First-principles data

DFT-PBEsol predicts that hexagonal CdTe has a density of 5.808 g/cm³, a mean distance to the nearest neighbour of 2.813 Å, a lattice constant a of 4.589 Å, a lattice constant c of 7.526 Å and a mean distance from the Te site to its 4 nearest neighbours of 2.814 Å. As measured, it has a density of 5.9 g/cm³ (wurtzite, 300 K) and a = 4.57, c = 7.47 Å (wurtzite, 298 K).
DFT-PBEsol predicts that Pt6AgIn in P4/mmm, #123 (biaxial ε∥ = -1%, (110) plane) has a density of states within about 0.2 eV of the Fermi level of 0.866 states/eV per atom, an energy relative to the unstrained cell of 2.801 meV/atom and a mean in-plane stress, positive in tension of -2.756 GPa.
DFT (LDA) gives ScInTe2H2 in Pmm2, #25 (remark: doubtful: the k-mesh, or the interpolation on it, may be too coarse) a density of states within about 0.2 eV of the Fermi level of 0.223 states/eV per atom.
DFT-PBE gives tetragonal perovskite CsAgF3 (+0.75% strain applied along the [110] axis) a lattice constant a of 6.577 Å, a lattice constant c of 8.761 Å, a density of 5.220 g/cm³, a mean distance to the nearest neighbour of 2.323 Å, a shortest distance from Ag to its first shell of neighbours of 2.087 Å and a longest distance from Ag to its first shell of neighbours of 2.224 Å. Experiment gives unstrained CsAgF3 (I4/mcm) a = 6.489, c = 8.52 Å (powder, X-ray diffraction).
DFT-PBEsol predicts that a sheet of Sb2Se3 has an ionization potential of 5.16 eV.
MACE-MPA-0 (machine-learned potential) gives AuGaSTe in R3m, #160 a volume of 28.2 Å³/atom.
DFT-PBE predicts that GeSi3 in P3m1 (+3% biaxial strain in the (0001) plane) has a lowest optical phonon at the zone centre (negative if imaginary) of 85.18 cm⁻¹.
PBE+D3(BJ) gives SbI3Cl8 in P-1 (+0.5% uniaxial strain along [100]) (remark: doubtful) a mean electronic relative permittivity of 4.524 and a long-wavelength refractive index (mean over directions) of 2.127.
DFT (r2SCAN) gives a sheet of H2ZnO2 (+1% biaxial strain in its plane) an ionization potential of 4.16 eV.
SevenNet-l3i5 (machine-learned potential) gives MgLaScO4 in I4mm, #107 a volume of 12.6 Å³/atom.
DFT-PBEsol gives SbGaN2 in P3m1, #156 a lowest optical phonon at the zone centre (negative if imaginary) of 70.79 cm⁻¹.
DFT-PBEsol predicts that Sr2NbZrO6 in I4/m, #87 has a density of 5.672 g/cm³, a mean distance to the nearest neighbour of 2.143 Å, a lattice constant a of 5.698 Å, a lattice constant c of 8.212 Å and a mean distance from the Nb site to its 6 nearest neighbours of 2.014 Å.